Computed values

In2CF2 [P-3m1] by optB88-vdW -> volume 14 Å³ per atom
SnSi5C6 [P3m1] by GFN1-xTB (tight binding) -> volume 12 Å³ per atom
Hg4CdS5 [I-4m2] by LDA -> energy of formation -0.3 eV per atom
MgNb2O6 [C2/m], on the lattice of MgV2O6 by HLE16 -> calculated band gap 4.0 eV [experimental value: unstrained MgNb2O6 (Pbcn): optical gap = 4.2 eV (single crystal, 15 K, optical absorption edge)]
Sc3AlO6 [R-3] by HSE06 -> calculated band gap 6.3 eV
Nb2PtAl3 [Cmmm], +1% biaxial strain in the (001) plane by PBEsol -> volume 16 Å³ per atom
BaSrCuO2Se [I4/mmm], +0.5% biaxial strain in the (001) plane by PET-MAD-S 1.6 (machine-learned potential) -> volume 19 Å³ per atom
Sr2Au3Ge [R-3m], -0.75% biaxial strain in the (0001) plane by HISS -> volume 23 Å³ per atom
Ti2RuZn [P4/mmm] by PBEsol -> density of states within about 0.2 eV of the Fermi level 0.445 states/eV per atom, mean Fermi velocity 3.028 10⁵ m/s, shear modulus (Hill average) 81.07 GPa, Young's modulus (Hill average) 209.7 GPa, elastic constant C11 303.3 GPa, elastic constant C12 108.7 GPa
YSc2Al2N5 [Cm] by r²SCAN -> mean electronic relative permittivity 7.594, long-wavelength refractive index (mean over directions) 2.756
Ta2NbWRu2 [Cmmm], at 20 GPa by r²SCAN -> density of states within about 0.2 eV of the Fermi level 0.577 states/eV per atom
Sr2AgGa [Amm2] by MACE-MPA-0 (machine-learned potential) (remark: doubtful: it relaxed to a cell whose proportions differ from the given one's by over 8%) -> shear modulus (Hill average) 10.17 GPa, Young's modulus (Hill average) 26.72 GPa, Poisson's ratio (Hill average) 0.314, longitudinal speed of sound in a polycrystal 2.845 km/s, transverse speed of sound in a polycrystal 1.481 km/s, elastic Debye temperature 156.1 K